Computed values

[DFT-r2SCAN] cinnabar-type HgSe (P3221), Mn substituting for Hg, 1 in 12: net μ_spin per cell = 5 μ_B, largest on-site spin moment = 4.441 μ_B
[DFT-r2SCAN] (110)-oriented HfAu5 surface (No. 12), 14.4 Å slab: DOS near EF (about ±0.2 eV) = 0.376 states/eV per atom
[DFT-r2SCAN] Sc2BiO2 (I4/mmm), (101) surface, 3.5 Å film: mean NN distance = 2.187 Å, slab thickness d between the centres of the outermost atoms = 1.975 Å, minimum distance between any two atoms = 1.971 Å
[DFT-HSE06] RhPd7 (No. 225), neutral point defect B_i, 32-site supercell, μ_Rh at the Rh-rich limit (remark: doubtful: it includes the strain energy of another functional's geometry): defect formation enthalpy ΔHf = -1.7 eV
[DFT-r2SCAN] Zr2Co2Sn (Cmmm), (100) surface, 5.8 Å film: DOS near EF (about ±0.2 eV) = 0.929 states/eV per atom
[r²SCAN+D3(BJ)-ATM] Fr4ClBr3 (Pm-3m), neutral Fr vacancy (next to 6 Br), 32-atom cell: net μ_spin per cell = 1 μ_B, largest on-site spin moment = 0.135 μ_B
[rev-vdW-DF2] (001)-oriented Au6In3Sb2 surface (No. 14), 4.9 Å slab (remark: doubtful: the cells may differ in a second way, such as a distortion that only some of them made, so their differences needn't come from the stated change): DOS near EF (about ±0.2 eV) = 0.296 states/eV per atom
[DFT-HSE06] Zn2Mo3O8 (No. 186), point defect Sn_Mo, on 1 of 6 sublattice sites (remark: doubtful: this method may have relaxed the cell to another structure than the given one): calculated largest spacing between adjacent energy levels near the Fermi level = 1.359 eV, calculated energy gap between occupied and unoccupied states = 1.359 eV [measured: undoped Zn2Mo3O8 (P63mc): band gap = 1.55 eV (single crystal, photoelectrochemical photocurrent spectrum)]
[WC] MnFe2Ni3 (No. 123), point defect Cu_Ni (site 3 of 4), doped with 8.33% copper: DOS near EF (about ±0.4 eV) = 0.979 states/eV per atom, DOS spin polarization near EF = 0.41 %, net μ_spin per cell = 32.15 μ_B, largest on-site spin moment = 2.620 μ_B
[DFT (LDA)] (10-11)-oriented Sr6Pt2Pd surface (No. 162), 14.1 Å slab (remark: doubtful: it includes the strain energy of another functional's geometry): surface energy γ = 0.7 J m-2
[DFT-HSE06] Li4UO5 (No. 87), point defect H_O (next to 5 Li and 1 U), on 1 of 20 sublattice sites (remark: doubtful): calculated largest spacing between adjacent energy levels near the Fermi level = 1.706 eV
[DFT-PBEsol] RbPt2Se3 (No. 166): volume per atom = 27 A^3/atom
[TASK] HfFe2Ge (No. 225) (remark: doubtful): conduction-band effective mass = 1.19 m_e
[DFT-PBEsol] InAsS3, nanosheet: ionization energy = 5.8 eV
[DFT-PBEsol] HfPd5Cu2 (No. 12), neutral point defect V_Pd (next to 4 Cu, 2 Hf and 6 Pd), supercell size: 32 atoms, reference: pure elements: defect formation enthalpy ΔHf = 2.0 eV
[DFT (LDA)] Ga8Al3 (C2/m), (100) surface, 12.8 Å film (remark: doubtful: it includes the strain energy of another functional's geometry): surface energy γ = 0.8 J m-2
[DFT-r2SCAN] (110)-oriented Hf4ZrC2N3 surface (No. 107), 4.6 Å slab: DOS near EF (about ±0.2 eV) = 0.384 states/eV per atom
[MACE-MPA-0 (machine-learned potential)] Ti2CrN3 (P-3m1), neutral N vacancy (site 2 of 3), 48-atom cell, from the pure elements: defect formation enthalpy ΔHf = 1.8 eV
[DFT-PBEsol] (110)-oriented Pd5Sn surface (No. 67), 4.5 Å slab: surface energy γ = 1.5 J m-2
[PET-MAD-S 1.6 (machine-learned potential)] BaIrRhB2 (No. 119), point defect S_B, on 1 of 10 sublattice sites: energy of substitution = -0.7 eV
[DFT-r2SCAN] (010)-oriented MgZn2O3 surface (No. 9), 14.5 Å slab: ionization energy = 5.7 eV
[DFT-HSE06] (11-20)-oriented Cu2FeAlO4 surface (No. 164), 7.0 Å slab: conduction band minimum below the vacuum level = 3.8 eV
[sX-LDA] (001)-oriented Sr2NbN3 surface (No. 15), 6.2 Å slab: conduction band minimum below the vacuum level = 2.4 eV
[DFT-PBEsol] (11-20)-oriented WMo3Ru4 surface (No. 187), 6.9 Å slab (remark: doubtful): DOS near EF (about ±0.2 eV) = 1.153 states/eV per atom
[DFT-r2SCAN] Nb4BSi (No. 124): ΔHf = -0.6 eV per atom
[HSE06+SOC] AcSCl (No. 216), point defect Se_Cl, on 1 of 16 sublattice sites: calculated largest spacing between adjacent energy levels near the Fermi level = 3.425 eV, net μ_spin per cell = 0.996 μ_B, largest on-site spin moment = 0.319 μ_B, maximum absolute m_orb over all atomic sites = 0.281 μ_B
[DFT-PBEsol] KSrBr3 (No. 63): volume per atom = 34 A^3/atom
[SG4] (100)-oriented Y4SiSe3 surface (No. 139), 5.7 Å slab (remark: doubtful): DOS near EF (about ±0.2 eV) = 0.400 states/eV per atom
[DFT-PBEsol] CaPdAu (No. 12), point defect Cd_Au, on 1 of 12 sublattice sites: energy of substitution = 0.4 eV
[DFT-HSE06] TiNiAl2, (001) surface slab, ≈12-Å-thick layer, indices in the ordered crystal's lattice basis: calculated E_gap = 0.0 eV
[DFT-r2SCAN] In2Ga3Al3P8 (No. 6), point defect Cd_In (site 1 of 2), on 1 of 4 sublattice sites: energy of substitution = 1.2 eV
[DFT-r2SCAN] HfPt6Cu (No. 123), point defect Zn_Cu, on 1 of 4 sublattice sites: a-axis length = 3.955 Å, c-axis lattice parameter = 7.823 Å, ⟨dNN⟩ (dopant site, 12-fold coordination) = 2.773 Å, ΔV/V (per-atom volumes) = 0.255 %